Computed values

[PBEsol0] ordered GaTe0.25Se0.25S0.5 (#156), under biaxial strain of -3.6% in the (0001) plane (remark: doubtful: the step to a band edge, which was taken from another method's bands, may not hold here): calculated band gap = 1.23 eV
[PBE] ordered Ta0.5Nb0.5C (#8): E_form = -0.65 eV per atom
[HSE06@PBE] GeO2 (Pccn): calculated direct gap Eg,dir = 5.196 eV; vs experiment: GeO2 (rutile, P42/mnm): band gap = 4.68 eV
[PBE] Lu1 N3 Sc2 (#71), uniaxial [001] strain of +1.6%: lowest zone-centre optic mode frequency (negative when imaginary) = 154.8 cm⁻¹
[LDA] S2 Si1 Ti1 (#25) (remark: without LO-TO splitting): maximum zone-center phonon frequency (no LO-TO splitting) = 335 cm⁻¹
[PBEsol] ordered Sn0.5Ge2.5N4 (#6), under biaxial strain of -1.2% in the (001) plane: ΔE vs. the undeformed cell = 3.317 meV atom⁻¹, direction-averaged in-plane stress σip (positive for tension) = -3.273 GPa
[PET-MAD-S 1.6 (machine-learned potential)] Si5 Sn1 (#156), sheared by +1.2% between the [0001] and [11-20] axes: lowest zone-centre optic mode frequency (negative when imaginary) = 69.17 cm⁻¹
[r2SCAN+rVV10] H1 P1 W1 (#187), fixed WPF cell: N(E) within ~0.2 eV of EF = 0.573 states/eV per atom
[RPBE] Li3Ni3AgO8 (R-3m): calculated band gap = 0.00 eV
[PBEsol] Co1 Ni1 Pt6 Si8 (#8), under biaxial strain of +3% in the (001) plane: average volume per atom = 14.6 A^3/atom
[PBEsol] Cd2 Mn1 Te3 (#8), uniaxial [010] strain of +3%: maximum spin magnetic moment on a single atom = 4.025 Bohr magnetons, ΔE vs. the undeformed cell = 3.401 meV atom⁻¹, uniaxial normal stress (compression negative) = 1.163 GPa
[MACE-MPA-0 (machine-learned potential)] Al1 Ca2 O6 Ta1 (#123): elastic stiffness constant C44 = 78.56 GPa
[revPBE+D3(BJ)] antiperovskite Ca3SnO (#221): E_form = -1.75 eV per atom
[mBJ] Na3FeO4 (Pmn21), +0.8% biaxial strain in the (001) plane: maximum spin magnetic moment on a single atom = 1.751 Bohr magnetons
[r2SCAN] Pb4 Se7 Sn3 (#166), R-3m ordered phase, 29% dissimilar pairs (remark: doubtful: it includes the strain energy of another functional's geometry): E_form = -0.56 eV per atom
[PBEsol] F6 Ge1 K1 Na1 (#216): E_form = -2.74 eV per atom
[PET-OMat-S+D3(BJ) (machine-learned potential)] YSc2GaN4 (I-4m2): average volume per atom = 11.8 A^3/atom
[PBE] ordered Ta0.75Nb0.25C (#65), -3% axial strain along [010] at fixed cross-section: mean nearest-neighbour distance = 2.168 angstrom, d_min(C–first shell) = 2.164 angstrom, distance from C to its farthest first-shell neighbor = 2.252 angstrom
[PBE] Fe1 In1 Sm4 (#216): E_form = -0.16 eV per atom
[PBE] Ca3AsSb (Pmm2), -1% biaxial strain in the (001) plane: a = 4.745 angstrom, lattice constant b = 5.235 angstrom, c lattice constant = 7.285 angstrom, D_calc = 2.908 g/cm3, mean nearest-neighbour distance = 2.991 angstrom, d_min(As–first shell) = 2.932 angstrom
[PBEsol] ZrTi3Si4 (Pm), +3% biaxial strain in the (100) plane, other dimensions held: N(E) within ~0.4 eV of EF = 0.431 states/eV per atom, ΔE vs. the undeformed cell = 28.76 meV atom⁻¹, direction-averaged in-plane stress σip (positive for tension) = 9.626 GPa
[r2SCAN] Al1 As2 Ga2 N1 (#156): E_form = -0.36 eV per atom
[PBEsol] Mn3CuZn4 (Cmmm): distance from Cu to its farthest first-shell neighbor = 2.730 angstrom
[PBEsol] Sr2ZnMoO6 (I4/m): average volume per atom = 12.3 A^3/atom; vs experiment: volume = 12.46 Å³/atom (diffraction)